First-principles data

| Formula | Symmetry | System | Method | Result | measured |
|---|---|---|---|---|---|
| tetragonal HfZrO₄ | I4₁/a | - | HSE06@PBE | computed Eg^dir 6.277 eV | - |
| orthorhombic HfZrNi₄Si₄ | Cmmm | - | SCAN | density of states N(E) averaged over approximately EF ± 0.2 eV 0.560 states/eV per atom | - |
| tetragonal MnCoNi₂Al₄ | P4/mmm | - | PBEsol | bulk modulus B 180 GPa | - |
| orthorhombic Hf₂TiVO₈ | Pmm2 | - | LDA | density of states N(E) averaged over approximately EF ± 0.4 eV 0.254 states/eV per atom; spin polarisation of the electronic states near the Fermi level 79.92 %; maximum site-projected spin moment 0.864 μ_B | - |
| monoclinic Ba₃Bi₂P₄ | C2/c | - | r2SCAN | crystal density 5.350 g/cm^3; ⟨dNN⟩ 2.814 angstrom; a 14.07 angstrom; b lattice parameter 12.44 angstrom; unit cell dimension c 6.768 angstrom; angle β between the conventional lattice vectors a and c 90.63 deg | - |
| monoclinic B₄N₂PSb | Cm | biaxially strained by -3% in the (100) plane | r2SCAN | density of states N(E) averaged over approximately EF ± 0.2 eV 0.091 states/eV per atom | - |
| tetragonal Mn₂IrCo₂PdGa₂ | P-4m2 | - | r2SCAN | V/N 13 Å³/atom | - |
| tetragonal Mn₅Fe₂Co₇ | P4/mmm | - | r2SCAN | density of states N(E) averaged over approximately EF ± 0.4 eV 0.587 states/eV per atom; spin polarisation of the electronic states near the Fermi level 61.00 %; maximum site-projected spin moment 3.253 μ_B | - |
| trigonal SnMo₃SSe₇ | P3m1 | - | LDA | density of states N(E) averaged over approximately EF ± 0.4 eV 0.223 states/eV per atom | - |
| monoclinic WVS₄ | Cm | - | LDA | density of states N(E) averaged over approximately EF ± 0.2 eV 0.490 states/eV per atom | - |
| double perovskite Ba₂ScTaO₆ | Fm-3m | - | HSE06 | crystal density 7.115 g/cm^3; ⟨dNN⟩ 2.190 angstrom; a 8.227 angstrom; avg. NN distance at the Sc site (6 neighbors) 2.120 angstrom | a = 8.231 Å (X-ray powder diffraction) |
| VPd4Au3 | Fmmm | - | r2SCAN | magnetization M 0.0 μ_B/atom | - |